DFT results

At the HSE level, LaAl3 in Pmmn, orthorhombic shows an average volume per atom of 22.1 Å³ per atom. At the GAM level, Ba2Zn2AsSbF2 in P4mm, tetragonal (-1.5% uniaxial strain along [100]) shows an average volume per atom of 24.2 Å³ per atom. At the optPBE-vdW level, SrSe2 in C2/m, monoclinic shows an average volume per atom of 28.8 Å³ per atom. At the r2SCAN-L level, Cu3O in P-31m, trigonal (at 6 GPa) shows an average volume per atom of 10.6 Å³ per atom. According to HISS, TiRh2 in Cmmm, orthorhombic (+1% biaxial strain in the (001) plane) has an average volume per atom of 14.1 Å³ per atom. According to DFT-LDA, FeCoB2 in Imm2 has an average volume per atom of 8.1 Å³ per atom. At the GGA-PBEsol level, Ti3Mo3Ge2Si in P-62m, hexagonal (+2% uniaxial strain along [0001]) shows an average volume per atom of 15.2 Å³ per atom. According to vdW-DF2, AgNO3 in R-3c, rhombohedral has an average volume per atom of 14.4 Å³ per atom. When AgNO3 (Pbca) is measured, the volume is 12.97 Å³/atom (diffraction). According to r²SCAN, Cd5Se3Te2 in Imm2, orthorhombic (+0.8% biaxial strain in the (010) plane) has an average volume per atom of 31.5 Å³ per atom. According to PET-MAD-S 1.6 (machine-learned potential), CsTlAg2Br3Cl in P1 has an average volume per atom of 34.8 Å³ per atom. According to DFT-LDA, La3SnO in Pm-3m (+1.6% biaxial strain in the (001) plane) has an average volume per atom of 25.3 Å³ per atom. According to GGA-PBEsol, MgHgTe2 in R3m, rhombohedral has an average volume per atom of 34.0 Å³ per atom. According to r2SCAN+D3(BJ), NiAs-type MgSe in P63/mmc has an average volume per atom of 20.0 Å³ per atom. At the r²SCAN level, SnSiO4 in I-4, tetragonal (-3.6% uniaxial strain along [100]) shows an average volume per atom of 17.4 Å³ per atom. According to DFT-LDA, Ca6Mg2O in Fm-3m, cubic has an average volume per atom of 27.6 Å³ per atom. At the r²SCAN level, Sr2PtRh3 in R-3m, rhombohedral shows an average volume per atom of 19.1 Å³ per atom. According to BLYP, NaBiTe2 in R-3m, rhombohedral has an average volume per atom of 36.0 Å³ per atom. At the MACE-MPA-0+D3(BJ) (machine-learned potential) level, HfZr3S3Se5 in P3m1, trigonal shows an average volume per atom of 23.5 Å³ per atom. At the PET-MAD-S 1.6 (machine-learned potential) level, GaAuBi2 in R3m, rhombohedral shows an average volume per atom of 32.0 Å³ per atom. According to MS-B86bl, Ti2Ni in I4/mmm, tetragonal has an average volume per atom of 14.6 Å³ per atom. In experiments on Ti2Ni (Fd-3m), the volume is 15.11 Å³/atom (diffraction). According to HSE, Ti2Rh2Co3Ni in Fmmm, orthorhombic (+2.4% uniaxial strain along [001]) has an average volume per atom of 12.2 Å³ per atom. At the r²SCAN level, Rb2FeIr3As4 in C222 shows an average volume per atom of 22.3 Å³ per atom. According to HSE, InAu2Sb in R-3m, rhombohedral (+0.8% uniaxial strain along [1-100]) has an average volume per atom of 23.0 Å³ per atom. According to r2SCAN+D3(BJ)-ATM, BaGa2Te4 in P4/nbm, tetragonal has an average volume per atom of 35.0 Å³ per atom.